According to MACE-MPA-0 (machine-learned potential), Ag2CdGeO3Se (Cm) has a compression modulus of 59 GPa.
According to PET-OMat-S (machine-learned potential), VInF₆ (Fm3̄m) has a compression modulus of 91 GPa.
At the PET-OMAD-S (machine-learned potential) level, MgHg2Te3 (P-3m1) shows a compression modulus of 48 GPa.
In the lab, SrO (Fm-3m) shows a bulk modulus of 89.28 GPa (298 K, isothermal). According to rigid-ion Morse (force field), NaCl-type strontium oxide has a compression modulus of 76 GPa.
At the hybrid DFT (HSE06) level, Ti5In3 (Cmmm) shows a compression modulus of 110 GPa.
At the DFT-PBEsol level, Ag₃Ir₂Sc₃ (P6̄2m) shows a compression modulus of 120 GPa.
At the MACE-MPA-0 (machine-learned potential) level, CdHfF6 (R-3) shows a compression modulus of 14 GPa.
At the DFT-PBEsol level, NiAs-type IrSb shows a compression modulus of 182 GPa.
According to DFT-PBEsol, Ba6Bi3N2 (I4/mmm) has a compression modulus of 31 GPa.
According to DFT (r2SCAN), MgMnCoPt (F-43m) has a compression modulus of 112 GPa.
Measurements on PNO (alloy, I-42d) find a bulk modulus of 71 GPa (X-ray diffraction in a diamond anvil cell to 48 GPa). According to DFT (LDA), PNO (I212121) has a compression modulus of 53 GPa.
According to SevenNet-0+D3(BJ) (machine-learned potential), Na2MgCl2Br2 (Cmmm) has a compression modulus of 21 GPa.
According to PET-OMat-S (machine-learned potential), Y3Mg4Al2 (C2/m) has a compression modulus of 48 GPa.
At the DFT (r2SCAN) level, MgB₂O₄ (magnesium metaborate) (I4/m) shows a compression modulus of 67 GPa.
At the DFT-PBEsol level, SrSbAsO₆ (P3̄1m) shows a compression modulus of 107 GPa.
At the DFT (r2SCAN) level, ThSeF₂ (Pmmn) shows a compression modulus of 114 GPa.
At the DFT (r2SCAN) level, AuAg₇ (C2/m) (cell parameters taken from Ag₇Cu) shows a compression modulus of 138 GPa.
At the MACE-MPA-0 (machine-learned potential) level, PrTlS₂ (R3̄m) shows a compression modulus of 38 GPa.
At the PET-MAD-S 1.6 (machine-learned potential) level, Pd2Ge (I4/mmm) (remark: doubtful: it relaxed to a cell whose proportions differ from the given one's by over 8%) shows a compression modulus of 139 GPa.
At the MACE-MPA-0 (machine-learned potential) level, Cu₃Pt₂Mo₃ (R32) shows a compression modulus of 240 GPa.
At the PET-OMat-S (machine-learned potential) level, Cd₃Au₈ (C2/m) (cell parameters taken from Au₈Ag₃) shows a compression modulus of 138 GPa.
According to hybrid DFT (HSE06), Pd₃Y₂Mg (P4/mmm) has a compression modulus of 90 GPa.
At the DFT-PBEsol level, TaKSe₂ (P6₃/mmc) shows a compression modulus of 66 GPa.
At the DFT (r2SCAN) level, MnCd₄Se₄Te (I4̄) shows a compression modulus of 49 GPa.
At the MEAM (force field) level, NiFe₃Mn₄ (P4̄m2) shows a compression modulus of 152 GPa.
According to PET-OMAD-S (machine-learned potential), V₂Ta₂C₃ (R3m) has a compression modulus of 254 GPa.
At the SevenNet-0 (machine-learned potential) level, InAg₂SbSe₄ (Cmme) shows a compression modulus of 55 GPa.
At the DFT-PBEsol level, Li₆AsBi (P6̄m2) shows a compression modulus of 31 GPa.
At the DFT-PBEsol level, GaMg₂N (R3̄m) shows a compression modulus of 66 GPa.
At the PET-MAD-S 1.6 (machine-learned potential) level, NbV2Ge (Ama2) (on the lattice of NbV2Si) shows a compression modulus of 173 GPa.
According to SevenNet-0 (machine-learned potential), MnCo2Si (Fm-3m) (on the lattice of MnRh2Si) has a compression modulus of 114 GPa.
According to DFT (r2SCAN), CrAs₂ (chromium diarsenide) (P6̄m2) has a compression modulus of 108 GPa.